{"formula": "MgZn3Bi2S", "sg": "P4/mmm", "xc": "DFT (LDA)", "average volume per atom [A^3/atom]": 24.8}
{"formula": "Hf3ZrS5Se3", "sg": "Cm", "case": "+1% biaxial strain in the (100) plane", "xc": "PET-OMat-S+D3(BJ) (machine-learned potential)", "average volume per atom [A^3/atom]": 23.1}
{"formula": "LiCH3O3", "sg": "Pna2_1", "xc": "MACE-MPA-0+D3(BJ) (machine-learned potential)", "average volume per atom [A^3/atom]": 10.0}
{"formula": "PbO", "sg": "Pmn21", "experiment": "PbO (P4/nmm): volume = 19.65 Å³/atom (30 K, diffraction)", "xc": "rev-vdW-DF2", "average volume per atom [A^3/atom]": 19.1}
{"formula": "MgSnO2", "sg": "P4mm", "xc": "DFT (LDA)", "average volume per atom [A^3/atom]": 16.6}
{"formula": "K5Cl3Br2", "sg": "Immm", "xc": "optB88-vdW", "average volume per atom [A^3/atom]": 32.9}
{"formula": "MoZrS4", "sg": "Cmmm", "case": "at 3 GPa", "xc": "DFT-PBEsol", "average volume per atom [A^3/atom]": 19.7}
{"formula": "HfMoN2", "sg": "P-6m2", "xc": "DFT (r2SCAN)", "average volume per atom [A^3/atom]": 10.8}
{"formula": "Zn2SnSiO6", "sg": "R3", "case": "-1.2% isotropic strain within the (0001) plane", "xc": "DFT-PBE", "average volume per atom [A^3/atom]": 10.4}
{"formula": "orthorhombic PtSi", "sg": "Pnma", "case": "-2% biaxial strain in the (001) plane", "experiment": "unstrained PtSi (Pnma): volume = 14.79 Å³/atom (diffraction)", "xc": "PET-OMAD-S (machine-learned potential)", "average volume per atom [A^3/atom]": 14.6}
{"formula": "BaPbSn2O6", "sg": "P4/mmm", "xc": "DFT (r2SCAN)", "average volume per atom [A^3/atom]": 13.9}
{"formula": "LaScAl2O6", "sg": "I-42m", "xc": "MACE-MPA-0 (machine-learned potential)", "average volume per atom [A^3/atom]": 10.4}
{"formula": "Ge2SbAsTe5", "sg": "P3m1", "xc": "rev-vdW-DF2", "average volume per atom [A^3/atom]": 28.8}
{"formula": "YScAl2O6", "sg": "P-3m1", "xc": "DFT-PBE", "average volume per atom [A^3/atom]": 11.3}
{"formula": "WN", "sg": "P6_3/mmc", "case": "-1.5% isotropic strain within the (0001) plane", "experiment": "unstrained WN (P-6m2): volume = 10.23 Å³/atom (diffraction)", "xc": "DFT (r2SCAN)", "average volume per atom [A^3/atom]": 9.9}
{"formula": "ZrRuN2", "sg": "R-3m", "xc": "optB88-vdW", "average volume per atom [A^3/atom]": 10.7}
{"formula": "TaNb3C4", "sg": "C2/m", "case": "at 3 GPa", "xc": "DFT-PBEsol", "average volume per atom [A^3/atom]": 10.9}
{"formula": "ZrSi3Ge4", "sg": "P3m1", "xc": "PET-OMat-S (machine-learned potential)", "average volume per atom [A^3/atom]": 23.6}
{"formula": "HfPdS4", "sg": "P2/m", "xc": "rVV10", "average volume per atom [A^3/atom]": 20.9}
{"formula": "Zr3N2", "sg": "R-3c", "xc": "DFT (r2SCAN)", "average volume per atom [A^3/atom]": 14.5}
{"formula": "Ta2Nb2AsP3", "sg": "Pmm2", "case": "uniaxially strained by +1.2% along [100]", "xc": "DFT-PBEsol", "average volume per atom [A^3/atom]": 16.0}
{"formula": "Sn6TeS2Se3", "sg": "Cm", "xc": "DFT-PBE", "average volume per atom [A^3/atom]": 30.0}
{"formula": "wurtzite GaP", "sg": "P6_3mc", "case": "-1% isotropic strain within the (0001) plane", "experiment": "unstrained GaP (F-43m): volume = 20.24 Å³/atom (diffraction)", "xc": "PET-MAD-S 1.6 (machine-learned potential)", "average volume per atom [A^3/atom]": 19.9}
{"formula": "monoclinic NaOH", "sg": "P21/m", "experiment": "volume = 10.98 Å³/atom (diffraction)", "xc": "PET-OMat-S (machine-learned potential)", "average volume per atom [A^3/atom]": 11.3}